First-principles data

Calculations on Al2AuLiS4 (I-4) with r²SCAN yield a lowest optical phonon at the zone centre (negative if imaginary) of 18.75 cm⁻¹, a mean electronic relative permittivity of 5.269, a long-wavelength refractive index (mean over directions) of 2.295 and a birefringence (extraordinary less ordinary index) of -0.074. With GGA-PBEsol, we obtain for RuLaSr2O6 (R-3) (remark: not the ground state) a formation energy of -2.43 eV/atom. With SCAN+rVV10, we obtain for YSi2 (P6/mmm) (+3.6% uniaxial strain along [1-100]) (remark: doubtful) an energy relative to the unstrained cell of -10.48 meV/atom. Calculations on K2Ca2IBr5 (P1) with r2SCAN+rVV10 yield a formation energy of -2.30 eV/atom. Calculations on ordered GaP0.5As0.25Sb0.25 (P3m1) with CAM-B3LYP yield a volume of 22.9 Å³/atom. Calculations on NbSi3CGe3 (R3m) with GGA-PBEsol yield a volume of 18.6 Å³/atom. With GGA-PBEsol, we obtain for Ga4P3Bi (P-43m) a lowest optical phonon at the zone centre (negative if imaginary) of 60.83 cm⁻¹, a mean lattice thermal conductivity at 300 K of 15.29 W/(m K) and a mean lattice thermal conductivity at 300 K with a single isotope of each element of 15.60 W/(m K). With GAM, we obtain for KLiGa2S4 (I-4) a volume of 24.2 Å³/atom. In experiments on PbPt3 (Pm-3m), the volume is 16.71 Å³/atom (diffraction). With mBEEF, we obtain for Cu3Au-type PbPt3 a volume of 16.5 Å³/atom. With LDA, we obtain for NaAgC2 (P4/mmm) a lowest optical phonon at the zone centre (negative if imaginary) of 100.2 cm⁻¹. With GW (G0W0@r2SCAN), we obtain for NaHCl2 (Pnnm) a calculated band gap of 8.76 eV. Calculations on NbSi (Pnma) with GGA-PBEsol yield a volume of 15.2 Å³/atom. With rVV10, we obtain for NbV3O10 (Pm) a volume of 12.0 Å³/atom. With GGA-PBEsol, we obtain for AlAg2Na2 (Immm) a formation energy of 0.03 eV/atom. With rSCAN, we obtain for HInS2 (R3m) (remark: doubtful: it includes the strain energy of another functional's geometry) a formation energy of -0.52 eV/atom. Calculations on Zn2Ga3AlO8 (R-3m) (+3% biaxial strain in the (0001) plane, other dimensions held) with r²SCAN yield a calculated band gap of 3.10 eV.